{"formula": "Li-Ag-In compound Li3Ag6In", "sg": "P2_1/m, #11", "xc": "r²SCAN", "formation energy [eV/atom]": -0.1}
{"formula": "calcium bismuth oxide (Ca4Bi2O9)", "sg": "P-3c1, #165", "xc": "r2SCANh", "electronic permittivity": 3.80, "lowest optical vibration at Γ [cm⁻¹]": 65, "highest vibration at Γ, with the longitudinal shift [cm⁻¹]": 633}
{"formula": "thortveitite (scandium disilicate)", "sg": "C2/m, #12", "case": "temperature: 300", "observed": "thermal conductivity 9.3 W/(m K) (polycrystal, 295 K, steady-state thermoreflectance)", "xc": "HSE", "lattice thermal conductivity along c at 300 K by the Boltzmann equation in HSE06 [W/(m K)]": 11.64}
{"formula": "thorium hexaboride (ThB6)", "sg": "Pm-3m, #221", "xc": "r²SCAN", "shear modulus [GPa]": 131, "Young's modulus [GPa]": 323}
{"formula": "chalcopyrite silver aluminium telluride", "case": "temperature: 300", "xc": "Boltzmann equation in PET-MAD, on a structure that the potential relaxed and DFT didn't", "mean lattice thermal conductivity at 300 K by the Boltzmann equation in a learned potential [W/(m K)]": 2.37, "lattice thermal conductivity in its best direction at 300 K by the Boltzmann equation in a learned potential [W/(m K)]": 2.43, "lattice thermal conductivity in its worst direction at 300 K by the Boltzmann equation in a learned potential [W/(m K)]": 2.25, "ratio of the best direction's lattice thermal conductivity to the worst's at 300 K by the Boltzmann equation in a learned potential": 1.08, "mean lattice thermal conductivity with one isotope of each element at 300 K by the Boltzmann equation in a learned potential [W/(m K)]": 2.38, "mean width of the phonons, as a share of their frequency, at 300 K by the Boltzmann equation in a learned potential [%]": 1.82}
{"formula": "scandium silver sulfide (Sc3AgS)", "sg": "Pnma, #62", "case": "(201)-oriented surface", "xc": "r²SCAN", "surface energy [J/m2]": 1.3}
{"formula": "YTOS (Y2Ti2O5S2)", "sg": "I4/mmm, #139", "xc": "an independent-particle absorption spectrum (r2SCAN, shifted to HSE06's gap)", "calculated height of the onset of absorption above the band gap [eV]": 0.84, "birefringence at 589 nm": 0.059, "refractive index at 589 nm": 2.50}
{"formula": "Mg6TlIn3", "sg": "P21/m", "xc": "r²SCAN", "formation energy [eV/atom]": -0.1}
{"formula": "CoNiSi4", "sg": "R-3m", "xc": "r²SCAN", "share of the positive part of the expansion at 300 K that modes with a negative Grüneisen parameter cancel, by r2SCAN [%]": 0.00, "mean linear thermal expansion at 300 K in the full quasi-harmonic approximation by r2SCAN [10⁻⁶/K]": 8.7}
{"formula": "BaSr2Au2", "sg": "P21/m", "case": "(101) surface", "xc": "r²SCAN", "work function [eV]": 2.6}
{"formula": "Sr3Al2Sn2", "sg": "Immm", "xc": "r2SCAN+rVV10", "bulk modulus [GPa]": 41}
{"formula": "Zn2GeSe4", "sg": "I-4, #82", "xc": "DD-r2SCANH with spin-orbit coupling", "excess of the least direct gap over the band gap by DD-r2SCANH [eV]": 0.00}